First-principles data

When orthorhombic SnLa2Se5 [No. 55] is calculated with HSEsol, the volume is 24.8 Å³/atom. When rhombohedral HgP [No. 166] is calculated with r²SCAN, the shear modulus is 14 GPa and the Young's modulus is 36 GPa. When the (310) surface of Hf2Co [I4/mcm] is calculated with r²SCAN, the surface energy is 2.14 J/m2. We ran r²SCAN on Li2ZnSnS4 [Pc] and found that its calculated band gap is 2.73 eV. Experiment gives Li2ZnSnS4 (Pc) a band gap of 2.87 eV (powder, diffuse reflectance). When HfSn2F8 [C2/m] is calculated with the RPA on formation and cohesion (on r2SCAN's orbitals), the cohesive energy by the RPA is 4.72 eV per atom. When the (10-2) surface plane of monoclinic V3Si2O8 [No. 14] is calculated with r²SCAN, the work function is 4.46 eV. When LuWO4 [P2/c] is calculated with r2SCAN+U+rVV10, the formation energy is -2.97 eV/atom. We ran TASK on Ga2VO4 [Imma] and found that its calculated excess of the least direct gap over the band gap in TASK is 0.15 eV. We ran r2SCAN+rVV10 on the (105) surface plane of tetragonal InMgCuTe3 [No. 122] and found that its surface energy is 0.51 J/m2. When trigonal Ca2BaSb2 [No. 164] is calculated with AFQMC on cohesion (with the RPA's size correction), the cohesive energy by AFQMC is 3.44 eV per atom and the share of the cohesive energy that comes from correlation is 37 %. We ran r²SCAN on the (110) surface plane of sodalite-type Al6Ca4O13 and found that its surface energy is 1.34 J/m2. We ran AFQMC on cohesion (against r2SCAN) on tetragonal MgCs2F4 [No. 139] and found that its correction by AFQMC to the cohesive energy is 0.00 eV per atom. When zircon-type CrPrO4 is calculated with r2SCAN+U, the density is 4.86 g/cm³ and the energy above competing phases is 1 meV/atom. We ran G0W0 with the Bethe-Salpeter equation (from r2SCAN) on triclinic C20H4B2F10 [No. 2] and found that its calculated optical gap by G0W0 and the Bethe-Salpeter equation is 3.01 eV, its energy of the lowest direct exciton by G0W0 and the Bethe-Salpeter equation is 3.01 eV, its calculated binding energy of the exciton that the optical gap counts is 1.11 eV and its binding energy of the lowest singlet exciton on G0W0's levels is 1.11 eV. When cubic Fe2HgO4 [No. 227] is calculated with HSE06, the formation energy is -1.28 eV/atom. We ran r²SCAN on tetragonal CuPd6Ti [No. 123] and found that its shear modulus is 62 GPa and its Young's modulus is 168 GPa. We ran a learned potential, Reuss's bound at 300 K, on a structure that the potential relaxed and DFT didn't on orthorhombic MnBa2Te3 [No. 62] and found that its Reuss bulk modulus at 300 K by a learned potential is 32.3 GPa. We ran r²SCAN on the (11-1) surface plane of triclinic SnZr3O8 [No. 1] and found that its surface energy is 1.29 J/m2. We ran r2SCAN+rVV10 on tetragonal MgAg2SiS4 [No. 121] and found that its net magnetic moment is 0.00 μB/atom. We ran HSE06 on orthorhombic KPO3 [No. 62] and found that its calculated least direct gap is 6.80 eV. We ran r²SCAN on ScHf2N3 [P-3m1] and found that its tensile strain at the peak stress is 18 % and its ideal tensile strength along c is 58.9 GPa. We ran r2SCAN+rVV10 on Th2Cu2Sn [P4/mbm] and found that its net magnetic moment is 0.00 μB/atom. When monoclinic NbZr5C6 [No. 12] is calculated with r²SCAN, the volume is 12.7 Å³/atom. We ran r²SCAN on hexagonal Ti10Si3As3 [No. 189] and found that its calculated band gap is 0.00 eV.